DFT results

We ran r²SCAN on CrRh2Ni9 [P4/mmm] and found that its magnetization M is 0.95 Bohr magnetons per atom.

When Ca2IrInO6 [C2/m] (on the lattice of Sr2IrInO6) is calculated with HSE06, the magnetization M is 0.20 Bohr magnetons per atom.

When SmMn2Sn2 [I4/mmm] is calculated with PBEsol (remark: not the ground state), the magnetization M is 2.39 Bohr magnetons per atom.

We ran SOGGA on Mn3Co4Ge [P4/mmm] and found that its magnetization M is 1.63 Bohr magnetons per atom.

When cubic LaMn7O12 (under 6 GPa pressure) is calculated with HSE06, the magnetization M is 1.40 Bohr magnetons per atom. When LaMn7O12 (C2/m) is measured, the net moment is 0.2 μB/atom (a remanent moment, at a low temperature, by magnetisation measurements, on a polycrystal).

When monoclinic Rb2PuO2Cl4 [No. 12] (biaxial ε∥ = +2.4%, (001) plane) is calculated with mBEEF, the magnetization M is 0.22 Bohr magnetons per atom.

We ran PBEsol on Lu3TiO [P4/mmm] (on the lattice of Gd3TiO) (remark: doubtful) and found that its magnetization M is 0.44 Bohr magnetons per atom.

When orthorhombic manganese tetraboride [No. 71] (under biaxial strain of +1.5% in the (001) plane, other dimensions fixed) is calculated with PBEsol, the magnetization M is 0.11 Bohr magnetons per atom.

When hexagonal PuIr3B2 [No. 191] (under biaxial strain of +2.4% in the (0001) plane, other dimensions fixed) is calculated with LDA, the magnetization M is 0.86 Bohr magnetons per atom.

We ran PBEsol on shandite-type Co3Sn2S2 (biaxial ε∥ = -1.5%, (10-10) plane) (remark: doubtful: the smearing may have much effect on the result) and found that its magnetization M is 0.13 Bohr magnetons per atom. Measurements on unstrained Co3Sn2S2 (R-3m) find a saturation moment per atom of 0.1286 μB (single crystal, 2 K, SQUID magnetometry).

We ran optPBE-vdW on cubic Cr4AgCdSe8 [No. 216] and found that its magnetization M is 0.79 Bohr magnetons per atom.

When tetragonal MnZn2InN [No. 123] (constrained to the MnCo2InN lattice) is calculated with PBEsol (remark: doubtful), the magnetization M is 0.44 Bohr magnetons per atom.

We ran mTASK on orthorhombic Co6PtNi5 [No. 71] and found that its magnetization M is 1.35 Bohr magnetons per atom.

We ran HSE06 on trigonal Ta2MnS2Se4 [No. 156] ((10-10)-layered antiferromagnetic order) and found that its magnetization M is 0.00 Bohr magnetons per atom.

We ran HISS on tetragonal Ti4CrN4 [No. 87] (under biaxial strain of +3.6% in the (001) plane, other dimensions fixed) and found that its magnetization M is 0.29 Bohr magnetons per atom.

When orthorhombic FePd3 [No. 59] (up-down-up-down spin configuration) is calculated with PBEsol, the magnetization M is 0.00 Bohr magnetons per atom. Measurements on FePd3 (Cu3Au type, Pm-3m) find a saturation moment per atom of 1.06 μB (300 K).

We ran r²SCAN on Fe7Ga3 [C2/m] and found that its magnetization M is 1.74 Bohr magnetons per atom.

When BaMoPO6 [P-31c] is calculated with r²SCAN, the magnetization M is 0.11 Bohr magnetons per atom.

We ran HISS on trigonal InNiGaF6 [No. 149] and found that its magnetization M is 0.22 Bohr magnetons per atom.

We ran r2SCAN-L on tetragonal americium(IV) oxide [No. 141] and found that its magnetization M is 1.67 Bohr magnetons per atom.

When CoSnF6 [I4/m] (spins alternating (101) planes) is calculated with vdW-DF-cx, the magnetization M is 0.00 Bohr magnetons per atom.

When orthorhombic CrAu2 [No. 62] is calculated with TASK, the magnetization M is 0.00 Bohr magnetons per atom.

We ran PBEsol on hcp elemental iron [No. 194] (spiral magnetic structure, 120° turn angle) and found that its magnetization M is 0.00 Bohr magnetons per atom. Experiment gives Fe (Im-3m) a saturation moment per atom of 2.22 μB (ground state).

When hexagonal URhAl [No. 189] is calculated with TM, the magnetization M is 0.66 Bohr magnetons per atom. Measurements on it find a saturation moment per atom of 0.35 μB (single crystal, 2 K, SQUID magnetometry).